Calculated properties

[DFT (r2SCAN)] Ti4Fe3Ni [Pmmm]: interband ε2 (0.5 eV) = 33, interband ε2 (0.75 eV) = 31, interband ε2 (1 eV) = 29, interband ε2 (1.25 eV) = 26, interband ε2 (1.5 eV) = 25, interband ε2 (2 eV) = 22
[DFT (r2SCAN)] V5Mo4Re [P4/mmm]: width of hyperbolic range = 0.00 eV, mean interband ε2 from 800 to 2500 nm = 37
[DFT (r2SCAN)] chromium(II) phosphide [Pnma]: resistivity times mean free path along worst axis = 103 ×10⁻¹⁶ Ω m²
[DFT (r2SCAN)] TaNbCu2Al2 [Amm2]: states at Fermi level with spin-orbit coupling = 0.45 per eV per atom, cohesive energy with spin-orbit coupling = 5.12 eV/atom
[DFT (r2SCAN)] BaPd3Ag9 [C2/m]: permittivity at 633 nm (ε1) = -7.0, permittivity at 633 nm (ε2) = 10
[GW (G₀W₀@r²SCAN)] yttrium oxyfluoride [Pnma]: calculated band gap = 8.04 eV [measured: YOF (R-3m): band gap 7.2 eV (powder)]
[r²SCAN+rVV10 shifted to the HSE06 gap] AgAsSe2 [R-3]: refractive index at long wavelengths = 3.16, electronic permittivity = 9.96, refractive index at 589 nm = 3.72, birefringence at long wavelengths = 0.421, birefringence at 589 nm = 0.582, onset of direct absorption at 1 per μm = 1.85 eV
[r²SCAN+U] orthorhombic lanthanum ferrite [Pnma]: electrons per atom (filled shells, La 5d) = 1.2, band centre from the valence band top (filled shells, La 5d) = -2.97 eV, electrons per atom (filled shells, La 4f) = 0.2, band centre from the valence band top (filled shells, La 4f) = -2.08 eV, electrons per atom (filled shells, Fe 3d) = 5.7, band centre from the valence band top (filled shells, Fe 3d) = -5.48 eV